Ti2P in Pnma
functional: r2SCAN meta-GGA
enthalpy of formation: -1.17 eV per atom

Al2SiTe in No. 122
functional: Boltzmann equation in r2SCAN
Wigner coherence term as a fraction of the total lattice thermal conductivity at 300 K (r2SCAN, Boltzmann transport): 1.00 %
max-to-min anisotropy ratio of the phonon thermal conductivity at 300 K from r²SCAN BTE calculations: 1.10
κ_lat along the lowest-conductivity axis (T = 300 K, BTE, r²SCAN): 14.77 W/(m·K)
r2SCAN average phonon linewidth-to-frequency ratio at 300 K: 0.7 %
isotropic average of the lattice thermal conductivity at 300 K at the r2SCAN level: 15.78 W/(m·K)

Ba3CoO5 in P4/ncc
functional: r2SCAN meta-GGA
shear modulus G: 38 GPa
Young's modulus: 95 GPa

HfSeS in No. 156, (11-20) slab
functional: r2SCAN+rVV10
surface energy: 1.00 J m-2

AgAl5S8 in No. 216
functional: r2SCAN meta-GGA
theoretical density: 3.20 g/cm^3
E_hull (compound itself excluded from the hull): 27 meV per atom
cohesion energy: 4.30 eV per atom
observed: Ag0.5Al2.5S4 (alloy, spinel, Fd-3m): density = 3.26 g/cm³ (X-ray density)

ScSbTe3 in No. 160
functional: r2SCAN+rVV10
remark: without LO-TO splitting
ω_max(Γ): 241 cm^-1

TlAcO3 in No. 11
functional: G₀W₀@r2SCAN
G0W0 Fermi surface complexity factor for holes: 3.2
mh* (G0W0, lightest direction): 1.47 m_0
G0W0 hole effective mass along the heaviest direction: 18.1 m_0
assured hole Fermi-surface complexity factor Nv*K* at the G₀W₀ level: 3.2
assured m*_DOS,h (G₀W₀): 4.45 m_0

Sr3Nb6O11 in No. 164
functional: r2SCAN+rVV10
net spin moment: 0.00 Bohr magnetons per atom

ThAu2Si2 in No. 139
functional: r2SCAN meta-GGA
calculated band gap Eg: 0.00 eV

6H-BaFeO3 in No. 194
functional: r2SCAN meta-GGA
volume: 12.5 Å3/atom
observed: BaFeO3 (R3m): volume = 13.08 Å³/atom (293 K, diffraction)

C15 HfFe2 in No. 227
functional: r2SCAN meta-GGA
theoretical density: 11.16 g/cm^3
E_hull (compound itself excluded from the hull): -111 meV per atom
cohesion energy: 5.52 eV per atom
electronic DOS g(EF): 0.47 per eV per atom

KBiO2 in C2/c
functional: AMSET (on r2SCAN's bands)
electron mobility (μe) in the PD: 21.0 cm² V⁻¹ s⁻¹
photodiode hole mobility μh: 6.0 cm² V⁻¹ s⁻¹

Y3Pt2In3 in No. 189
functional: r2SCAN+rVV10
enthalpy of formation: -0.99 eV per atom

CsCl-type VFe, (110) slab
functional: r2SCAN meta-GGA
surface energy: 2.41 J m-2

AlHf4N3 in No. 194
functional: r2SCAN meta-GGA
theoretical density: 11.96 g/cm^3
E_hull (compound itself excluded from the hull): 20 meV per atom
cohesion energy: 7.02 eV per atom
electronic DOS g(EF): 0.23 per eV per atom

SrTa4O10 in No. 1
functional: r2SCAN meta-GGA
calculated band gap Eg: 0.41 eV

hcp elemental iron
functional: r2SCAN meta-GGA
volume: 12.2 Å3/atom
observed: Fe (Im-3m): volume = 11.70 Å³/atom (8 K, diffraction)

tricalcium uranate in No. 148, (11-20) slab
functional: r2SCAN+rVV10
surface energy: 1.17 J m-2

Fe2Co3Al in P-3m1, (10-12) surface
functional: r2SCAN meta-GGA
surface energy: 2.61 J m-2

SrIn2O4 in Pnma, (100) surface
functional: r2SCAN meta-GGA
ionization potential (IP): 3.43 eV

Cu2CdSiSe3S in Cm, (11-2) surface
functional: r2SCAN meta-GGA
surface energy: 0.45 J m-2

Sc2SnSb in No. 63, (010) slab
functional: r2SCAN meta-GGA
surface energy: 0.66 J m-2

Li4OsH6 in No. 167
functional: HSE06 hybrid DFT
calculated smallest direct gap: 4.00 eV
bandgap calculated with spin–orbit coupling (SOC): 3.69 eV

BaGa2GeSe6 in P1
functional: r2SCANh
calculated smallest direct gap: 3.02 eV
bandgap calculated with spin–orbit coupling (SOC): 2.88 eV
theoretical density: 5.02 g/cm^3
E_hull (compound itself excluded from the hull): 7 meV per atom
observed: BaGa2GeSe6 (R3): band gap = 2.81 eV; BaGa2GeSe6 (alloy, R3): band gap = 2.22 eV; BaGa2GeSe6 (trigonal, R3): density = 5.201 g/cm³ (X-ray density)